According to revPBE, wurtzite ZnS ((0001)-plane biaxial strain: -1.6%) has an energy relative to the unstrained cell of 4.587 meV/atom and a mean in-plane stress, positive in tension of -2.373 GPa. At the SevenNet-l3i5 (machine-learned potential) level, rutile MnF2 in P42/mnm shows a shear modulus (Hill average) of 24.98 GPa, a Young's modulus (Hill average) of 67.71 GPa, a Poisson's ratio (Hill average) of 0.355, a longitudinal speed of sound in a polycrystal of 5.460 km/s, a transverse speed of sound in a polycrystal of 2.588 km/s and an elastic Debye temperature of 361.5 K. Experiment gives it a shear modulus of 30 GPa (single crystal, Voigt-Reuss-Hill average of measured single-crystal constants), a Poisson's ratio of 0.341 (rutile, 300 K, Hill average of single-crystal constants, pulse ultrasonic), a longitudinal speed of sound of 5.738 km/s (rutile, 298 K, isotropic Hill average from single-crystal elastic constants, resonance), a transverse speed of sound of 2.802 km/s (rutile, 298 K, isotropic Hill average from single-crystal elastic constants, ultrasonic pulse) and a Debye temperature of 367 K (rutile, from elastic constants). At the GGA-PBE level, CsCl-type FeAl shows a formation energy of -0.3 eV/atom. As measured, it has a formation enthalpy of -50 kJ/mol (B2). According to SevenNet-l3i5 (machine-learned potential), ordered Hf0.5Zr0.5O2 in I41/a has a volume of 12 Å³/atom. According to SCAN, NiFe in P-6m2 has a density of states within about 0.2 eV of the Fermi level of 0.704 states/eV per atom, a mean Fermi velocity of 3.964 10⁵ m/s, a spin polarisation near the Fermi level of -62.50 % and a largest spin moment on one atom of 2.753 μB. Experiment gives NiFe (alloy, Fm-3m) an ordered moment of 2.6 μB (for Fe, neutron diffuse scattering). At the vdW-DF level, KYAg10 in P6/mmm (uniaxial [1-100] strain of -1.6%) shows a density of states within about 0.4 eV of the Fermi level of 0.408 states/eV per atom. At the PBE+U level, LiGdMo2O8 in P2/c shows a largest spin moment on one atom of 6.840 μB. According to PBEsol0, delafossite CuAlO2 in R-3m ((0001)-plane biaxial strain: +2.4%) has a theoretical smallest direct gap of 4.911 eV. At the GGA-PBE level, ordered Mg0.4Zn0.6O in I-4m2 shows a lattice constant a of 3.283 Å, a lattice constant c of 22.82 Å, a density of 4.386 g/cm³, a mean distance to the nearest neighbour of 1.994 Å, a shortest distance from Mg to its first shell of neighbours of 1.984 Å and a longest distance from Mg to its first shell of neighbours of 1.985 Å. At the r²SCAN+rVV10 level, MoO3-II in P21/m (+1.6% axial strain along [010] at fixed cross-section) (remark: without LO-TO splitting) shows a highest zone-center phonon of 1046 cm-1. As measured, unstrained MoO3 (Pnma) has a highest zone-centre phonon of 996 cm⁻¹ (298 K, b_u Mo-O1 stretch, infrared spectroscopy). According to r2SCAN meta-GGA, TiNb2CN2 in P3m1 (uniaxial [11-20] strain of +1.2%) has a mean transverse strain of -0.378 %. According to PBEsol+D3, NaLiS2 in P3m1 has a hole mass (harmonic mean over directions) of 1.237 m_e. According to r²SCAN+rVV10, ordered WS0.25Se1.75 in P3m1 (remark: doubtful: it includes the strain energy of another functional's geometry) has a formation energy of -0.6 eV/atom. According to GGA-PBEsol, 2H-GaP ((10-10)-plane biaxial strain: -2%) (remark: without LO-TO splitting) has a highest zone-center phonon of 385 cm-1. In experiments on unstrained GaP (F-43m), the highest zone-centre phonon is 366 cm⁻¹ (300 K, infrared reflectivity). According to DFT-LDA, MgMnTe2 in P3m1 (remark: not the ground state) has a largest spin moment on one atom of 4.424 μB. At the PET-OMat-S (machine-learned potential) level, InWO3 in Pm-3m (uniaxial [001] strain of -0.75%) shows a lowest optical phonon at the zone centre (negative if imaginary) of 82.24 cm⁻¹. At the GGA-PBE level, ordered AgTa0.5Nb0.5O3 in P4/mmm shows a density of 7.637 g/cm³, a mean distance to the nearest neighbour of 2.161 Å, a lattice constant a of 5.647 Å, a lattice constant c of 3.993 Å and a mean distance from the Ag site to its 12 nearest neighbours of 2.823 Å. According to HSE06 hybrid DFT, FeS2 in Pnnm (lattice parameters set to FeSe2 values) has a theoretical smallest direct gap of 2.727 eV. At the r²SCAN+rVV10 level, ordered GaAs0.5Sb0.5 in R3m (remark: doubtful) shows a density of states within about 0.2 eV of the Fermi level of 0.018 states/eV per atom. According to PET-OMat-S (machine-learned potential), PtPdAuCd in P2/m (+1.5% biaxial strain in the (001) plane) has an energy relative to the unstrained cell of 4.785 meV/atom and a mean in-plane stress, positive in tension of 2.897 GPa. According to SevenNet-l3i5 (machine-learned potential), HfSnSi2O8 in I-4m2 has an elastic constant C44 of 84.10 GPa, a Poisson's ratio (Hill average) of 0.304, a longitudinal speed of sound in a polycrystal of 7.291 km/s, a transverse speed of sound in a polycrystal of 3.869 km/s and an elastic Debye temperature of 578.9 K. According to r2SCAN meta-GGA, WTiN2 in P-3m1 has a density of states within about 0.2 eV of the Fermi level of 0.207 states/eV per atom and a mean Fermi velocity of 4.162 10⁵ m/s. At the DFT-LDA level, Pb9TiO11 in P4 ((001)-plane biaxial strain: -2.25%) shows a hole mass (harmonic mean over directions) of 1.702 m_e. At the PET-OMat-S (machine-learned potential) level, ordered Sn0.25Si0.75O2 in Cmmm shows a lowest optical phonon at the zone centre (negative if imaginary) of 162.0 cm⁻¹. At the GGA-PBE level, Hf4ZrC5 in R-3m (-0.75% biaxial strain in the (0001) plane) shows a density of states within about 0.2 eV of the Fermi level of 0.142 states/eV per atom. According to GGA-PBEsol, SrCu4As2 in R-3m ((0001)-plane biaxial strain: -3%) has a theoretical band gap of 0.0 eV. At the SevenNet-l3i5 (machine-learned potential) level, TiTaNbC3 in P-3m1 (P-3m1 ordered phase, 33% dissimilar pairs) shows a formation energy of -0.7 eV/atom. According to r2SCAN meta-GGA, In4BrClI2 in Cm has a volume of 35 Å³/atom. At the rSCAN level, B1 ScAs shows a theoretical band gap of 0.0 eV. When it is measured, the band gap is 0 eV (metallic, no gap). At the r2SCAN meta-GGA level, NaNbN2 in R-3m (+1% biaxial strain in the (0001) plane) shows a strain normal to the (0001) plane of -0.387 %. According to GGA-PBEsol, InBNSb in P3m1 (-1.2% biaxial strain in the (0001) plane) has a volume of 17 Å³/atom. According to DFT-LDA, PtNi3 in Cmmm has a magnetic moment of 0.5 μB/atom. When Ni0.75Pt0.25 (alloy) is measured, the saturation moment per atom is 0.44 μB.